With r2SCAN, we obtain for Al2GaN3 [P3m1, no. 156] (-2% (0001) biaxial strain) a strain energy E_s of 14.54 meV/atom and an average in-plane normal stress (+ tensile, − compressive) of -10.87 GPa.
With HSE06+D3(BJ), we obtain for Al4At4Se3Te [P1, no. 1] a formation energy referenced to the C2/m phases of AlSeAt and AlTeAt of 6.041 meV/atom.
With r2SCAN, we obtain for CdPb3S2Se2 [R3m, no. 160] (-4.5% strain along [11-20], no Poisson relaxation) a lowest q = 0 optical phonon frequency ν_opt (minus sign if imaginary) of 39.72 cm⁻¹.
Calculations on PtSe2Te2Zr [P3m1, no. 156] with LDA yield a calculated band-gap energy of 0.00 eV.
With r²SCAN+SOC, we obtain for LaNRh2Si2 [I4/mmm, no. 139] a volume of 15.9 A^3/atom.
Calculations on BMg3N3 [P4/mmm, no. 123] (-3% (001) biaxial strain) with r2SCAN yield a lowest q = 0 optical phonon frequency ν_opt (minus sign if imaginary) of 151.9 cm⁻¹, a direction-averaged lattice contribution to the thermal conductivity at 300 K of 28.30 W/m-K, a lattice thermal conductivity perpendicular to the c axis at 300 K of 32.67 W/m-K and a Tr(κ_L)/3 at 300 K with zero isotopic mass variance of 29.37 W/m-K.
With r2SCAN, we obtain for MoN4TiZr2 [P3m1, no. 156] a density of states within about 0.2 eV of the Fermi energy of 0.353 states/eV per atom, a spin polarization around the Fermi energy of -7.35 % and a largest atomic spin magnetic moment of 0.441 μ_B.
Calculations on KLiBe2P2 [P-3m1] with PBEsol (remark: without LO-TO splitting) yield a top zone-centre optical mode of 645 cm⁻¹.
With SevenNet-l3i5 (machine-learned potential), we obtain for AsMg2PSb2Si2 [C2, no. 5] a volume of 26.4 A^3/atom.
With MACE-MPA-0 (machine-learned potential), we obtain for BaO3PtSr [C2/m, no. 12] a shear modulus (VRH average) of 42.07 GPa, a Hill-averaged Young's modulus of 109.2 GPa, a Hill-averaged Poisson ratio of 0.297, a longitudinal sound velocity v_l (polycrystalline) of 4.367 km/s, an isotropic aggregate V_S of 2.345 km/s and a θ_D^el of 303.6 K.
Calculations on Cu2S3Si [Cmc21, no. 36] with HISS yield a calculated direct band gap of 3.084 eV. When Cu2S3Si (Cc) is measured, the band gap is 2.56 eV (powder).
With HSE06, we obtain for Ga2AlAs3 [P3m1] (+1.2% biaxial strain in the (0001) plane) a calculated direct band gap of 1.310 eV, a strain energy E_s of 3.508 meV/atom and an average in-plane normal stress (+ tensile, − compressive) of 1.999 GPa.